Formula, Symmetry, Case, expt., Functional, Remark, Volume [Å³ per atom]
MgAg₂Cu, I4/mmm, ε_biax = -2.4% in the (110) plane, -, EAM (force field), -, 16.7
Mg5Y3, I4/mmm, -, -, PET-OMAD-S (machine-learned potential), -, 25.3
SrAuSb, P-6m2, -1.6% uniaxial strain along [11-20], unstrained SrAuSb (P63/mmc): volume 27.40 Å³/atom (diffraction), r2SCAN, -, 28.2
cubic WO₃, -, -, WO3 (P21/c): volume 13.22 Å³/atom (diffraction), PBEsol+SOC, -, 13.7
MoSTe, R3m, -, -, rev-vdW-DF2, -, 21.2
ZnO, I4cm, ε_biax = -3% in the (110) plane, "unstrained ZnO (P63mc): volume 11.90 Å³/atom (298 K, diffraction)", Tersoff (force field), doubtful: it relaxed to a cell whose proportions differ from the given one's by over 8%, 13.8
Y₂GeBr₂, C2/m, -, -, HSE06+D3(BJ), -, 27.7
PbSnSSe, R3m, external pressure of 1 GPa, -, r2SCAN, -, 26.5
RbMgAsBr₃Cl₃, P1, -, -, r2SCAN, -, 32.3
TaPt, Cmcm, ε_biax = +1.5% in the (010) plane, -, BEEF-vdW, -, 17.3
RhCu₂Mg₃, P4/mmm, -, -, optB88-vdW, -, 15.4
ordered PbHf₀.₅Ti₀.₅O₃, Imm2, -, -, HSE06, -, 14.1
MgZn₅S₃Se₃, P3m1, -, -, PBEsol+D3, -, 21.3
TaMnIrAl, F-43m, -0.75% uniaxial strain along [111], -, PBEsol, -, 13.9
CaCN₂, P6₃/mmc, -, CaCN2 (R-3m): volume 14.54 Å³/atom (diffraction), AM05, -, 14.6
WH, P63/mmc, -3% biaxial strain in the (0001) plane, -, r2SCAN, -, 8.5
Zr₃ScAg₄Ga₄, C2/m, -, -, PET-OMat-S (machine-learned potential), -, 18.6
Pb₂SnSe₂Te, P-3m1, ε_biax = +1.5% in the (10-10) plane, -, PBEsol, -, 29.7
Pd5PtCu2, I4/mmm, -, -, EAM (force field), -, 14.1
MgZnCdO₃, P1, -, -, LDA, -, 12.9
Zr₂Ir, I4/mcm, -, -, PBEsol, -, 19.7
Hg3CdSe4, R3m, -, -, vdW-DF3-opt1, -, 29.2
CaSnS2, P4/mmm, -, -, MS2, -, 23.7
ScCoPtAg, Pmmm, -, -, HSE06, doubtful, 16.2
ScNi₂P₂, I4/mmm, -, -, PBEsol, -, 12.7
Rh2B, Pnnm, -, -, PBEsol, -, 11.7
Fe₂Co₃Ge, P-3m1, -, -, MACE-MPA-0 (machine-learned potential), -, 11.7
SnGe₂, P-3m1, ε_biax = -0.5% in the (0001) plane, -, BEEF-vdW, -, 28.4
ordered Mg₀.₅Cd₀.₅SiSb₂, I-4, -, -, r2SCAN, -, 30.1
AgYSSe, R3m, -, -, LDA, -, 21.1
NaCl-type BaO, -, -, -, TPSS, -, 21.3
NbPd₄, I4/m, ε_biax = -1.5% in the (001) plane, -, PET-OMat-S (machine-learned potential), -, 15.5